Crystal  Space group  System  Functional  Remark  Result  experiment
PbSiC2  P3m1  -  r2SCAN meta-GGA  -  compression modulus 145 GPa  -
ordered WS$_{0.5}$Se$_{1.5}$  P3m1  +0.75% equibiaxial strain in (0001)  PBE+D3(BJ)  doubtful  mean clamped-ion dielectric constant 12.84; polarization-averaged long-wavelength refractive index 3.583  -
TlBiS2  R-3m  -  r2SCAN meta-GGA  -  atomic volume 27.3 Å³/atom  volume 26.59 Å³/atom (295 K, diffraction)
Cr3 Mn3 O8  R$\bar{3}$m  -  HSE06 hybrid DFT  not the ground state  computed E$_g$ 0.00 eV  -
Al2 As5 Ga4 P1  Cm  -  PET-OMat-S (machine-learned potential)  -  G$_{VRH}$ 40.39 GPa; isotropic Young's modulus in the Voigt–Reuss–Hill (VRH) scheme 100.2 GPa  -
ordered Cd$_{0.5}$Zn$_{0.5}$Se  P3m1  -  PET-OMAD-S+D3(BJ) (machine-learned potential)  -  formation energy from the elements -0.52 eV/atom  -
Co1 Fe1 Mn2  P4/mmm  -  DFT (PBEsol)  -  average electron speed at the Fermi level 2.428 10⁵ m/s; spin polarisation near the Fermi level 75.03 %; largest single-site spin moment (m$_{max}$) 2.315 μB  -
CuPt-type In$_{0.5}$Ga$_{0.5}$As  -  -  HSE06 hybrid DFT  -  computed E$_g$ 0.24 eV  In0.5Ga0.5As (alloy, F-43m): band gap 0.81 eV
SiGeN2O  Cc  -  PET-MAD-S 1.6+D3(BJ) (machine-learned potential)  -  atomic volume 12.6 Å³/atom  -
Pb3 S2 Se1  P$\bar{3}$m1  -1% equibiaxial strain in (0001)  DFT (PBEsol)  -  atomic volume 26.3 Å³/atom  -
ordered Zr$_{0.25}$Ti$_{0.75}$Si  Pm  -  PET-OMat-S (machine-learned potential)  -  compression modulus 142 GPa  -
BiRuO3  R3c  +3% biaxial strain in the (0001) plane, other dimensions held  DFT (PBEsol)  -  avg. NN distance r$_{NN}$ 2.146 Å; shortest center-to-vertex distance in the Bi coordination polyhedron 2.429 Å; distance from bismuth to the furthest atom in its first coordination sphere 2.442 Å  -